Simulation summary

crystal	space group	system	functional	remark	bulk modulus B [GPa]	experimental value
TiCo4Pt	F-43m	-	PBEsol	-	229	-
double perovskite Ba<sub>2</sub>MoNiO<sub>6</sub>	-	-	r2SCAN	not the ground state	145	-
Ti<sub>2</sub>InTe<sub>4</sub>	P2/m, #10	-	r2SCAN	-	28	-
Ga<sub>4</sub>Al<sub>3</sub>Sb<sub>4</sub>As<sub>3</sub>	R3m, #160	-	PET-OMAD-S (machine-learned potential)	-	54	-
Li<sub>2</sub>PbF<sub>6</sub>	R3, #146	-	PET-MAD-S 1.6 (machine-learned potential)	-	32	-
YTiVIr<sub>2</sub>	I-4m2, #119	-	PBEsol	-	172	-
Sr<sub>2</sub>Cu<sub>2</sub>ZnO<sub>2</sub>Se<sub>2</sub>	I4/mmm, #139	-	MACE-MPA-0 (machine-learned potential)	-	68	-
V<sub>6</sub>O	P-31m, #162	-	PET-OMat-S (machine-learned potential)	-	82	-
AgSb<sub>2</sub>Cl<sub>12</sub>	P-1, #2	-	rVV10	-	18	-
ZrVSb	I4/mmm, #139	-	PBEsol	-	138	-
Nb7Mn	I4/mmm	-	PET-OMat-S (machine-learned potential)	-	178	-
YInTi2O7	Imma	-	PBEsol	-	195	-
Fe4CuAl5	P4/mmm	-	MACE-MPA-0 (machine-learned potential)	-	141	-
Nb4CrB6	Cmmm	-	PET-OMat-S (machine-learned potential)	-	265	-
PbWO4	I41/amd	-	r2SCAN	-	72	PbWO4 (I41/a): bulk modulus 66 GPa (powder, equation of state fitted to measured pressure-volume data)
K<sub>2</sub>AlInSb<sub>2</sub>	Cm, #8	-	PBEsol	-	23	-
CuGaClBr<sub>3</sub>	P1, #1	-	PET-OMAD-S (machine-learned potential)	-	8	-
IrPt	I4<sub>1</sub>/amd, #141	-	SevenNet-0 (machine-learned potential)	-	278	Ir0.5Pt0.5 (fcc solid solution, Fm-3m): bulk modulus 321 GPa (300 K, synchrotron XRD in diamond anvil cell)
Sc<sub>4</sub>PdAg<sub>2</sub>Ga	R-3m, #166	-	PBEsol	-	98	-
Ir5Ge	C2/m	-	PET-MAD-S 1.6 (machine-learned potential)	-	264	-
ScCu<sub>3</sub>P<sub>2</sub>	P-3m1, #164	lattice fixed to that of YCu<sub>3</sub>P<sub>2</sub>	PBEsol	-	97	-
Zn<sub>2</sub>Hg<sub>3</sub>Te<sub>5</sub>	I-4m2, #119	-	PBEsol	-	45	-
FeV<sub>2</sub>InN	P4/mmm, #123	lattice fixed to that of FeCo<sub>2</sub>InN	PBEsol	-	317	-
In<sub>5</sub>Bi<sub>3</sub>S<sub>3</sub>	Pmm2, #25	-	PET-OMAD-S (machine-learned potential)	-	24	-